Simulation summary

Within r2SCAN, LaPd2Ge2 (lanthanum palladium germanide) in I4/mmm, no. 139 (8 GPa) (remark: doubtful) is found to have a lattice constant c of 9.968 Å. Measurements on LaPd2Ge2 (CeAl2Ga2 type, I4/mmm) at ambient pressure find a = 4.338, c = 10.063 Å.
Within PBEsol, SrRu2As2 (strontium ruthenium arsenide) in I4/mmm, no. 139 (-2% uniaxial strain parallel to [100]) is found to have a lattice constant c of 11.13 Å, a density of 7.681 g/cm³, a mean distance to the nearest neighbour of 2.578 Å, a shortest distance from Ru to its first shell of neighbours of 2.395 Å, a longest distance from Ru to its first shell of neighbours of 2.415 Å and a mean transverse strain of 0.924 %. Experiment gives unstrained SrRu2As2 (ThCr2Si2-type tetragonal, I4/mmm) a = 4.171, c = 11.184 Å (powder XRD).
Within PBEsol, W3Mo2N5 in P-6m2 (-0.8% uniaxial strain along [11-20]) is found to have a lattice constant c of 14.36 Å, a density of 13.52 g/cm³, a mean distance to the nearest neighbour of 2.161 Å, a shortest distance from N to its first shell of neighbours of 2.145 Å, a longest distance from N to its first shell of neighbours of 2.214 Å and a mean transverse strain of 0.189 %.
Within PBE, AuAsO2 in P4mm, no. 99 (remark: doubtful) is found to have a lattice constant c of 4.585 Å.